Simulation summary

LiHfPtAl [F-43m, no. 216] by GW (G0W0 from HSE06) -> computed bandgap 1.96 eV
EuOF [R-3m] by r2SCAN -> lowest optical phonon frequency at Γ (imaginary shown as negative) 106.9 cm⁻¹
Sr$_2$AuSb [Fm-3m, no. 225] by PBE0 -> computed bandgap 1.40 eV
Ir$_3$Pd$_3$Ge$_2$Si [Amm2, no. 38] by PBEsol -> volume 14.4 Å^3/atom
marcasite iron ditelluride [Pnnm, no. 58], at 3 GPa by PET-OMAD-S (machine-learned potential) -> bulk modulus 117 GPa
MgY3C [Pm-3m] by r²SCAN-L -> formation energy from the elements -0.31 eV atom⁻¹
LiMgPtSn [F-43m, no. 216] by PET-OMAD-S (machine-learned potential) -> bulk modulus 91 GPa
ordered Sn$_{0.75}$Ge$_{0.25}$O$_2$ [P-4m2, no. 115], -1% biaxial strain in the (110) plane by r²SCAN+D3(BJ)-ATM -> volume 12.6 Å^3/atom
ScAlN2 [P-4m2] by r²SCANh -> computed bandgap 3.23 eV
ordered Mg$_{0.25}$Cd$_{0.25}$Zn$_{0.5}$Se [P3m1, no. 156] by PBEsol -> bulk modulus 55 GPa
marcasite-type ruthenium diantimonide by SCAN+rVV10 -> formation energy from the elements -0.31 eV atom⁻¹; vs experiment: formation enthalpy -50.4 kJ/mol (give or take 0.016, by direct synthesis calorimetry)
hexagonal zinc telluride [P6$_3$mc, no. 186], +1.2% shear strain between [11-20] and [0001] by WC -> E(ε) − E(0) 0.244 meV per atom, τ 0.235 GPa